| Compound | Symmetry | Case | measured | Functional | Lowest direct QP gap from one-shot GW starting from r2SCAN [eV] | G₀W₀/r²SCAN gap difference Eg(direct) − Eg(fundamental) [eV] |
|---|---|---|---|---|---|---|
| zinc-blende BP | F-43m | start: r²SCAN | BP (F-43m): smallest direct gap = 4.25 eV (film, photo- and electroreflectance) | G₀W₀@r2SCAN | 4.52 | 2.38 |
| potassium beryllium antimonide K₄BeSb₂ | R-3m, rhombohedral | start: r²SCAN | - | G₀W₀@r2SCAN | 2.30 | 0.00 |
| PSi | P-3m1, trigonal | - | PSi (Cmc21): band gap = 1.71 eV | G₀W₀@r2SCAN | 3.04 | 1.18 |
| delafossite AlCuO₂ | R-3m, rhombohedral | start: r²SCAN | - | G₀W₀@r2SCAN | 3.21 | 0.11 |